DFT results

1. CoPt, (001) film, about 9 Å thick ({10-10} on the underlying hexagonal axes), with Fe for the outermost Pt: GGA-PBE work function φ 4.75 eV
2. PdNi5Al6 (space group #12), (0 0 1) slab, 18.4 Å film: DFT-LDA work function φ 4.92 eV
3. PtNiAl2 (space group #139), (1 0 0) slab, 10.4 Å film: r²SCAN density of states N(E) averaged over approximately EF ± 0.2 eV 0.386 states/eV per atom
4. Ta4Mo2SiCN4 (space group #44): revTPSS (remark: doubtful: it includes the strain energy of another functional's geometry) ΔEf -0.48 eV/atom
5. t-hafnium oxide, (1 0 0) slab, 7.2 Å film: GGA-PBE electron affinity (EA) 2.09 eV [lab value: HfO2 (phase not stated): electron affinity 2.7 eV]
6. Ta4WC5 (space group #71), (0 1 0) slab, 8.8 Å film: GGA-PBEsol density of states N(E) averaged over approximately EF ± 0.2 eV 0.479 states/eV per atom
7. ordered Cd0.5Hg0.5Te (space group #156), (11-20) slab, 4.6 Å film: GGA-PBEsol electron affinity (EA) 3.46 eV
8. Bi3SbTe6, freestanding sheet: GGA-PBE electron affinity (EA) 4.46 eV
9. PbGe3Te4 (space group #8): GGA-PBEsol effective mass of electrons 0.20 m0
10. strontium disulfide (space group #140), neutral S-site vacancy (V_S), 24-atom cell, S-rich: PET-MAD-S 1.6 (machine-learned potential) formation enthalpy 1.37 eV
11. RuNiGe2 (space group P21), (100) surface, 4.8 Å film: PBE+rVV10L (remark: doubtful: it includes the strain energy of another functional's geometry) E_surf 1.62 J/m2
12. 1T-hafnium diselenide, substitutional N impurity at the Se site (N_Se), 1 in 18: PET-OMAD-S (machine-learned potential) (remark: doubtful: it includes the strain energy of another functional's geometry) energy of substitution 0.25 eV
13. GeSi3O8 (space group C2), Ga substituting for Si (site 2 of 2), 1 in 6: GGA-PBEsol unit-cell edge length b 7.181 Å, average distance from the dopant site to its 4 nearest neighbors 1.825 Å
14. Ta2Co (space group #140), (1 0 1) slab, 3.9 Å film: GGA-PBE work function φ 4.12 eV
15. ZrSiC2 (space group #160): PET-MAD-S 1.6 (machine-learned potential) (remark: doubtful: the cell is unstable against strain in DFT) G_VRH 61.26 GPa, isotropic Young's modulus in the Voigt–Reuss–Hill (VRH) scheme 162.6 GPa, elastic tensor component C11 272.6 GPa, elastic tensor component C12 75.04 GPa, elastic tensor component C13 97.10 GPa, elastic tensor component C33 341.5 GPa
16. Ni2AuAlSb2 (space group #160), (11-20) slab, 8.3 Å film: DFT-LDA calculated band gap 0.00 eV
17. Ni2In3 (space group #164), (0001) slab, 10.5 Å film: DFT-LDA (remark: doubtful: it includes the strain energy of another functional's geometry) E_surf 1.31 J/m2
18. rutile (titanium dioxide), (1 0 0) slab, 11.5 Å film: GGA-PBEsol E_surf 0.87 J/m2 [lab value: TiO2 (rutile, P42/mnm): mean surface energy 2.2 J/m² (calorimetry)]
19. γ-yttrium disilicate, (0 1 0) slab, 16.2 Å film: HSE06@PBE electron affinity (EA) 1.84 eV
20. Nb3WSi8 (space group #71), neutral Si-site vacancy (V_Si) (site 1 of 3), 36-atom cell: DFT-LDA density of states N(E) averaged over approximately EF ± 0.4 eV 0.377 states/eV per atom
21. TiTaNb2C2 (space group #156), substitutional Hf impurity at the Ta site (Hf_Ta), 1 in 4: TPSS density of states N(E) averaged over approximately EF ± 0.4 eV 0.624 states/eV per atom
22. Ni2Ge3 (space group #164): WC (remark: doubtful: it includes the strain energy of another functional's geometry) ΔEf -0.06 eV/atom
23. MgCdZnO3 (space group #11), (1 0 0) slab, 11.0 Å film: GGA-PBEsol work function φ 5.02 eV
24. HfSnO4 (space group #65), (1 0 0) slab, 6.8 Å film: optB88-vdW electron affinity (EA) 6.41 eV
25. β-molybdenum diboride (space group #166), (11-20) slab, 4.5 Å film: GGA-PBEsol work function φ 4.97 eV
26. Ga3AlAs2Bi2 (space group #8): GGA-PBE (remark: doubtful) G_VRH 27.71 GPa, isotropic Young's modulus in the Voigt–Reuss–Hill (VRH) scheme 69.59 GPa, Voigt-Reuss-Hill Poisson ratio ν_VRH 0.256, vL (polycrystal) 3.780 km/s, transverse wave speed cT in a polycrystalline solid 2.167 km/s, elastic Debye temperature θD 235.2 K
27. magnesium tin nitride (space group #160), (11-20) slab, 8.4 Å film: MACE-MPA-0 (machine-learned potential) E_surf 1.37 J/m2
28. ε-FeSi (space group P213): HSE (remark: doubtful: the step to a band edge, which was taken from another method's bands, may not hold here) calculated band gap 1.42 eV [lab value: band gap 0.06 eV (electrical transport)]
29. ordered Hf0.5Ti0.5N (space group #123), (1 1 0) slab, 8.8 Å film: DFT-LDA density of states N(E) averaged over approximately EF ± 0.2 eV 0.506 states/eV per atom
30. In6P4SbAs (space group #6): PET-OMat-S (machine-learned potential) ΔEf -0.19 eV/atom
31. Mo3S4SeTe (space group #8), neutral Te self-interstitial (Te_i), 27-atom cell: r2SCAN+D3(BJ) maximum displacement of a host atom from its unrelaxed position 1.612 Å
32. rutile tin dioxide (space group #136), neutral O self-interstitial (O_i), 24-atom cell: HSE06@PBE calculated widest DOS gap near the Fermi level EF 2.404 eV, calculated energy gap between occupied and unoccupied states 2.404 eV [lab value: undoped SnO2 (P42/mnm): band gap 3.6 eV (bulk)]